First-principles data

Compound, Symmetry, System, measured, Functional, Remark, Result
Zr2TiMoN4, #10, +3% biaxial strain in the (100) plane, -, PET-MAD-S 1.6 (machine-learned potential), -, volume per atom 11.3 Å³/atom
CaLa2HfO6, #187, -, -, LDA, -, formation enthalpy -3.50 eV/atom
Cu3ScAl2Se6, #5, -, -, r²SCAN+D3(BJ)-ATM, -, volume per atom 22.2 Å³/atom
alpha-tin monosulfide, -, -0.8% biaxial strain in the (001) plane, "SnS (Pnma): a = 11.19, b = 3.98, c = 4.33 Å (295 K, synchrotron powder XRD, on the paper's own axes); unstrained SnS (Pnma): density = 5.08 g/cm³ (288 to 298 K)", r²SCAN, -, lattice parameter a 11.29 angstrom; unit-cell parameter b 3.927 angstrom; c-axis lattice parameter 4.596 angstrom; density ρ 4.913 g/cm^3; average nearest-neighbor distance ⟨d_NN⟩ 2.635 angstrom; smallest first-neighbour distance of tin 2.635 angstrom
La2Pd2O7, #227, -, -, PET-MAD-S 1.6 (machine-learned potential), -, aggregate compressional wave velocity V_P 6.343 km s⁻¹; polycrystalline transverse sound velocity 3.313 km s⁻¹; elastic-constant Debye temperature T_D 467.2 K
C28H26Pb2, #2, -, -, M08-SO, -, calculated minimum direct band gap 3.659 eV
C5N4, #161, at 3 GPa, -, PBEsol+D3(BJ), -, CBM effective mass 1.60 mₑ
AgCu2GaS4, Pmn21, "-3% uniaxial strain along [001], other dimensions held", -, r²SCAN, -, calculated electronic band gap 0.00 eV
C2H6Cd, P21/c, at 2 GPa, -, LDA, -, calculated minimum direct band gap 3.772 eV
Ta2MoSi5C8, #160, -, -, BEEF-vdW, doubtful: it includes the strain energy of another functional's geometry, formation enthalpy 0.05 eV/atom
TaNb2Ni2Al7, #8, at 8 GPa, -, rMS-RPBEl, -, density of states within about 0.4 eV of the Fermi energy 0.566 states/eV per atom
Pb2ZrSnO6, #25, -, -, GW (G0W0@r²SCAN), -, calculated minimum direct band gap 3.842 eV